Simulation summary

At the the study of adsorption in HSE06+D4 (starting from r2SCAN's structures) level, the Ag7Au2(0001) surface in P-31m shows an adsorption energy of OH by HSE06+D4 of 0.47 eV, an adsorption energy of O by HSE06+D4 of 2.56 eV and an adsorption energy of O less that of OH by HSE06+D4 of 2.09 eV.
According to HSE06, CuMgBeAlS4 in Pc has a calculated least direct gap of 4.12 eV.
According to r2SCAN+rVV10, the (102) surface of AcCuAs2 in P21/m has a work function of 3.66 eV.
According to r2SCAN, Zn2As2O7 in Fdd2 has a volume of 12.2 Å³ per atom. In the lab, Zn2As2O7 (C2/c) shows a volume of 12.13 Å³/atom (240 K, diffraction).
At the r2SCAN level, LiReO3 in Pnna shows a volume of 9.7 Å³ per atom.
At the r2SCAN level, TlSbO3 in Fd-3m shows a volume of 15.0 Å³ per atom. Experimentally, TlSbO3 (P6322) has a volume of 17.40 Å³/atom (diffraction).
At the the study of doping limits (r2SCAN+rVV10, against HSE06's band edges) level, alpha-tin monosulfide in Pnma shows a p-type doping limit above the valence-band top of -0.39 eV and a n-type doping limit below the conduction-band bottom of -0.01 eV.
At the r2SCAN+rVV10 level, HgBeS2 in I-42d shows a volume of 19.0 Å³ per atom.
According to r2SCAN, the (10-1) surface of LiAgGa2O4 in Pc has a surface energy of 1.19 J/m².
At the r2SCAN level, CsRuRh3GeAs2 in Cmmm shows a formation energy of -0.52 eV per atom.
According to r2SCAN, SrLaPd2As2O2 in P4mm has a formation energy of -1.84 eV per atom.
According to r2SCAN, Ti4Co7Si4 in R3m has a volume of 12.1 Å³ per atom.
At the r2SCAN level, PdHf15O32 in P1 shows a bulk modulus of 219 GPa.
According to r2SCAN, KLiRa7Ni7C16 in Pm has a density of 5.21 g/cm³, an energy above competing phases of 43 meV/atom and a cohesive energy of 5.24 eV/atom.
At the r2SCAN level, Zr2Mn2FeAl in Cmcm shows a bulk modulus of 82 GPa.
According to band alignment in G0W0 (on r2SCAN's bands), the Cs4AuI3(110) surface in P4/mmm (against: Si) has an ionisation energy by G0W0 of 6.14 eV, an electron affinity by G0W0 of 1.35 eV, a barrier for electrons from silicon by G0W0 at the most stable face of 3.27 eV, a barrier for holes from silicon by G0W0 at the most stable face of 0.21 eV and a limiting barrier from silicon by G0W0 of 0.21 eV.
At the r2SCAN level, Li3LaAs2 in P-3m1 shows a shear modulus of 42 GPa and a Young's modulus of 100 GPa.
At the r2SCANh level, Zn15Sn8GeSi8P32 in P-4 shows a density of 4.01 g/cm³ and an energy above competing phases of 41 meV/atom.
According to r2SCAN, Hf7AsO16 in P1 has a calculated band gap of 3.17 eV.
At the r2SCAN level, KHf4Nb2N9 in Cmcm shows a shear modulus of 39 GPa and a Young's modulus of 101 GPa.
At the r2SCAN+rVV10 level, Ca4Sc7HfZr4AsS23 in P1 shows a formation energy of -2.08 eV per atom.
At the r2SCAN level, the Ru2ZrAl(100) surface in P4/mmm shows a surface energy of 2.38 J/m².
According to r2SCAN, ordered W0.5Mo0.5Si2 in P4/mmm has a net magnetic moment of 0.00 μB per atom.
At the r2SCAN level, Lu2CrO6 in C2/c shows a shear modulus of 42 GPa and a Young's modulus of 112 GPa.
At the r2SCANh level, YCu16In8B7Se32 in P-4 shows a net magnetic moment of 0.00 μB per atom.
According to r2SCAN, the Mn3GeAs2(10-10) surface in P6_3/mmc has a work function of 4.86 eV.
At the r2SCAN level, ScZrOs2 in Fm-3m shows a net magnetic moment of 0.00 μB per atom.
At the r2SCAN level, LiCuI2 in I-42d shows a density of 4.50 g/cm³, an energy above competing phases of 24 meV/atom and a cohesive energy of 2.77 eV/atom.
At the r2SCAN+rVV10 level, the (21-31) surface of BaCN2 in R-3m shows a surface energy of 0.41 J/m².
At the HSE06 level, ZrGe7O16 in I-4 shows a density of 3.30 g/cm³ and an energy above competing phases of 57 meV/atom.
According to r2SCAN+rVV10, Sn2(OH)Cl2F3 in C2/m has a density of 4.00 g/cm³, an energy above competing phases of 11 meV/atom and a cohesive energy of 3.83 eV/atom.
At the r2SCAN level, silicon carbide in I-43d shows an electrons' distance to the next band at their edge of 4.02 eV, a holes' least distance to the next band, among the states near their edge of 0.00 eV, a hole mass in the lightest direction of 0.71 mₑ, a hole mass in the heaviest direction of 0.71 mₑ, a distance from the holes' edge to the other spin's of 0.00 eV and a holes' distance to the next band at their edge of 0.00 eV. When SiC (4H, P63mc) is measured, the hole mass is 1 m_e (300 K).